Computed values

We ran rigid-ion Morse (force field) on Zr3GeO8 (space group I-42m) (sheared by +0.75% between the [001] and [110] axes) and found that its energy relative to the unstrained cell is -0.269 meV/atom and its shear stress is -0.991 GPa.

When Ti2Se (space group P6_3/mmc) (-1.2% biaxial strain parallel to (0001)) is calculated with OFR2, the density of states within about 0.2 eV of the Fermi level is 0.593 states/eV per atom, the energy relative to the unstrained cell is 3.543 meV/atom and the mean in-plane stress, positive in tension is -2.560 GPa.

When ordered Si0.5Ge0.125Sn0.375 (space group P-43m) is calculated with PBEsol, the density of states within about 0.2 eV of the Fermi level is 0.024 states/eV per atom, the shear modulus (Hill average) is 40.71 GPa, the Young's modulus (Hill average) is 101.1 GPa, the elastic constant C11 is 104.7 GPa, the elastic constant C12 is 45.39 GPa and the elastic constant C44 is 50.33 GPa.

We ran HSE06 on Ga5N2P3 (space group Imm2) and found that its computed smallest direct gap is 0.909 eV.

When ZnSiN2 (space group R3m) is calculated with HLE16, the hole mass (harmonic mean over directions) is 0.773 m_e.

When Be4Se3O (space group P-43m) (-2% uniaxial strain along [110]) is calculated with LDA, the volume is 13.3 Å³ per atom.

When YAu2In2 (space group I4/mmm) is calculated with vdW-DF3-opt2, the density of states within about 0.2 eV of the Fermi level is 0.472 states/eV per atom.

When Y3TiN4 (space group Cmmm) is calculated with r2SCAN+rVV10, the density of states within about 0.2 eV of the Fermi level is 0.202 states/eV per atom.

When ordered RuNiGe0.5Si0.5 (space group P4mm) is calculated with r2SCAN, the net moment is 0.54 μB per atom.

When MgRuAs (space group P-62m) is calculated with optB88-vdW, the density of states within about 0.2 eV of the Fermi level is 0.440 states/eV per atom.

We ran LDA on PdIn2 (space group Fm-3m) and found that its density of states within about 0.4 eV of the Fermi level is 0.384 states/eV per atom.

We ran OFR2 on GaAlNAs (space group P2221) (+2% biaxial strain in the (010) plane, other dimensions held) (remark: doubtful: the average over energy may be far from the value at the Fermi level itself, and can even change the other way) and found that its density of states within about 0.2 eV of the Fermi level is 0.167 states/eV per atom.

We ran LDA on ordered K0.5Na0.5ZnP (space group P4mm) (using the RbNaZn2P2 cell parameters) (remark: without LO-TO splitting) and found that its top optical phonon is 296 cm⁻¹.

We ran HSE06 on Cu2ZnSnSe4 (space group I-42m) (-1.6% uniaxial deformation along [110]) and found that its volume is 23.2 Å³ per atom. In the lab, unstrained Cu2ZnSnSe4 (I-42m) shows a volume of 22.93 Å³/atom (diffraction).

We ran PBEsol on ordered Sc0.125In0.75Ga0.125N (space group P3m1) (remark: doubtful: the gap is so narrow that the bands may be inverted) and found that its mean electron mass is 0.06 electron masses.

We ran r2SCAN+SOC on SnWS4 (space group P-6m2) (remark: doubtful: the gap is so narrow that the bands may be crossed or inverted) and found that its computed smallest direct gap is 0.962 eV.

When CaMg2H6 (space group P4/mmm) (+1.6% biaxial strain in the (110) plane) is calculated with LDA, the static permittivity is 13.2.

We ran rev-vdW-DF2 on ScCu4Zn (space group F-43m) and found that its density of states within about 0.2 eV of the Fermi level is 0.499 states/eV per atom.

When SrYZn (space group P4/nmm) is calculated with HSE06, the computed band gap is 0.00 eV.

We ran PBEsol+U on Be4ZnSe5 (space group R3m) and found that its hole mass (harmonic mean over directions) is 0.439 m_e.

When In4AsP2Te (space group Cmmm) is calculated with r2SCAN+SOC, the volume is 23.5 Å³ per atom.

We ran PET-OMAD-S (machine-learned potential) on SrYAgS2Se (space group Cmcm) and found that its lowest optical phonon at the zone centre (negative if imaginary) is 35.57 cm⁻¹.

When AlNbO4 (space group F-43m) is calculated with MACE-MPA-0 (machine-learned potential) (remark: without LO-TO splitting), the top optical phonon is 939 cm⁻¹.

We ran LDA on ordered Nb0.5Ta0.5S1.5Se0.5 (space group P3m1) and found that its energy of formation is -1.12 eV per atom.